Simulation summary

MACE-MPA-0 (machine-learned potential) predicts that MnFeNi₆ in P4/mmm (+3.6% axial strain in the [001] direction) has a volume of 11.4 Å³/atom.
PBEsol+D3(BJ) predicts that simple cubic Sb has a volume of 27.4 Å³/atom. When Sb (Pm-3m) is measured, the volume is 31.55 Å³/atom (diffraction).
PBEsol predicts that BaSrF₂I₂ in R3̄m has a volume of 31.6 Å³/atom.
r2SCAN gives wurtzite AlSb (under biaxial strain of +1.6% in the (0001) plane) a volume of 30.3 Å³/atom. Measurements on unstrained AlSb (F-43m) find a volume of 28.86 Å³/atom (diffraction).
LDA gives ZrSi2Ge3 in I-4m2 a volume of 23.2 Å³/atom.
PBE predicts that Rb₃Bi in Fm3̄m (at a pressure of 2 GPa) has a volume of 41.2 Å³/atom.
PBE+D3 predicts that Li4SrSe2I2 in P4/mmm has a volume of 27.5 Å³/atom.
PET-MAD-S 1.6 (machine-learned potential) gives In5BN6 in P31m a volume of 13.4 Å³/atom.
MACE-MPA-0 (machine-learned potential) predicts that rock-salt BaSe in Fm-3m has a volume of 37.1 Å³/atom. Experiment gives BaSe (Fm-3m) a volume of 35.94 Å³/atom (diffraction).
r2SCAN+D3(BJ) gives TiMo₃S₈ in P6̄m2 (under biaxial strain of -1% in the (0001) plane) a volume of 17.8 Å³/atom.
PET-OMat-S (machine-learned potential) predicts that CdZnF4 in I41/a has a volume of 13.2 Å³/atom.
PET-OMat-S (machine-learned potential) predicts that LiZn in R3̄m (at a pressure of 1.5 GPa) has a volume of 14.7 Å³/atom. In experiments on LiZn (Fd-3m) at ambient pressure, the volume is 15.14 Å³/atom (diffraction).
GFN1-xTB (tight binding) predicts that InGaAlAs₃ in Cm (-0.5% axial strain in the [001] direction) has a volume of 23.5 Å³/atom.
PBE gives Y12Fe6Pb in Im-3 a volume of 24.6 Å³/atom.
rev-vdW-DF2 gives AlB₂P₃ in Fmm2 a volume of 19.0 Å³/atom.
PBE predicts that HfSiO₄ in Cmmm (-0.75% axial strain in the [001] direction) has a volume of 10.3 Å³/atom. In experiments on unstrained HfSiO4 (I41/amd), the volume is 10.73 Å³/atom (diffraction).
PET-OMAD-S (machine-learned potential) gives Pt₂LiZn in P4/mmm a volume of 13.1 Å³/atom.
PET-OMat-S (machine-learned potential) predicts that B₄NPAs₂ in P4̄2m has a volume of 11.2 Å³/atom.
PBE gives CeCuSiH in P-3m1 a volume of 15.0 Å³/atom.
LDA predicts that cubic PbHfO3 in Pm-3m has a volume of 13.6 Å³/atom. When PbHfO3 (Pbam) is measured, the volume is 14.12 Å³/atom (diffraction).
SevenNet-0 (machine-learned potential) gives AgCuAl₂ in P6̄m2 (under biaxial strain of +2% in the (101̄0) plane) a volume of 15.7 Å³/atom.
PET-OMAD-S (machine-learned potential) gives CsRbZrCl₆ in F4̄3m (+0.8% axial strain in the [110] direction) a volume of 29.9 Å³/atom.
PBEsol predicts that PdRuSi in P6̄2m has a volume of 13.7 Å³/atom.
MACE-MPA-0 (machine-learned potential) predicts that InGaSe3 in R3c has a volume of 24.6 Å³/atom.